Computed values

Cu2CdSiS4 (Pmn21); r²SCAN; volume 19.1 Å³ per atom; vs measured: volume = 19.24 Å³/atom (diffraction)
chalcopyrite AgAlSe2 (I-42d, No. 122); r²SCAN; volume 24.6 Å³ per atom; vs measured: volume = 23.83 Å³/atom (diffraction)
full-Heusler Ni2HfSn (Fm-3m); r²SCAN; volume 15.1 Å³ per atom; vs measured: volume = 15.19 Å³/atom (diffraction)
klockmannite CuSe; revTPSS; volume 19.7 Å³ per atom; vs measured: volume = 19.31 Å³/atom (diffraction)
KBO2 (R-3c, No. 167); BLYP; volume 15.5 Å³ per atom; vs measured: volume = 14.37 Å³/atom (diffraction)
NdAlGe (I41md, No. 109); SCAN; volume 22.0 Å³ per atom
γ-LiAlO2; r²SCAN; volume 10.4 Å³ per atom; vs measured: volume = 10.43 Å³/atom (345 K, diffraction)
SrMgF4 (P21, No. 4); AM05; volume 13.5 Å³ per atom; vs measured: volume = 13.31 Å³/atom (298 K, diffraction)
BaSm2CuO5 (Pnma, No. 62); HSE06; volume 14.4 Å³ per atom; vs measured: volume = 14.42 Å³/atom (diffraction)
2H-SnS2; r2SCAN+D3; volume 23.0 Å³ per atom
monoclinic LiBO2; PET-MAD (a learned potential that was trained on r2SCAN), at its own relaxed structure and not DFT's; volume 9.2 Å³ per atom; vs measured: volume = 9.26 Å³/atom (diffraction)
wurtzite CdSe (P63mc, No. 186); MS2; volume 28.5 Å³ per atom; vs measured: volume = 28.05 Å³/atom (diffraction)
Ba3Ta2Se9 (P21/c); vdW-DF3-opt2; volume 28.0 Å³ per atom; vs measured: volume = 28.37 Å³/atom (273 K, diffraction)
GaF3 (R-3c); LAK; volume 11.6 Å³ per atom; vs measured: volume = 11.77 Å³/atom (293 K, diffraction)
WAl4 (Cm, No. 8); PBE; volume 16.2 Å³ per atom
Cr2(SO4)3 (R-3); SCAN; volume 12.3 Å³ per atom; vs measured: volume = 12.30 Å³/atom (diffraction)